Mg3ScN3 (space group P63/mmc); DFT-r2SCAN; calculated band gap 2.3 eV
intermetallic NaTiHg (space group No. 57); DFT-r2SCAN; calculated band gap 0.0 eV
Zn3MoO6 (zinc molybdenum oxide) (space group No. 146); DFT-HSE06; calculated band gap 3.2 eV
Ag2PtSe3 (silver platinum selenide) (space group No. 162), no spin; r2SCAN+rVV10; calculated band gap 0.4 eV
HgZnF4 (mercury zinc fluoride) (space group No. 13); GW (G₀W₀@HSE06); calculated band gap 5.6 eV
CaSiO3 (space group No. 15); DFT-r2SCAN; calculated band gap 5.5 eV
TiTaNb3Te2Se6 (space group No. 194); DFT-PBEsol; calculated band gap 0.0 eV
Cu3AlO6 (copper aluminum oxide) (space group No. 12); r2SCAN+U; calculated band gap 0.0 eV
AuV3O6 (space group C2/m); r2SCAN+U; calculated band gap 0.0 eV
AgCu2SbO4 (space group Immm); r2SCAN+rVV10; calculated band gap 0.0 eV
K2La4Al3Nb2WO18 (space group No. 147); DFT-HSE06; calculated band gap 0.9 eV
PdRu2O4 (palladium ruthenium oxide) (space group No. 14); DFT-r2SCAN; calculated band gap 0.0 eV
Ti3SiN2 (space group P63/mmc); DFT-r2SCAN; calculated band gap 0.0 eV
Ba7ScHf6O20(OH) (space group No. 1); DFT-HSE06; calculated band gap 5.1 eV
galena (PbS) (space group Fm-3m); DFT-HSE06; calculated band gap 0.8 eV; vs measured: band gap 0.41 eV (powder, diffuse reflectance)
AlO(NO3) (space group I-4); r2SCAN+rVV10; calculated band gap 4.2 eV